compound; symmetry; case; functional; volume [Å³/atom]; experiment
AgNO3 (silver(I) nitrate); R3m, rhombohedral; -; r²SCAN; 12.1; AgNO3 (Pbca): volume 12.97 Å³/atom (diffraction)
Al3YO6; C2/m, monoclinic; under biaxial strain of -2.4% in the (001) plane; r²SCAN; 11.0; -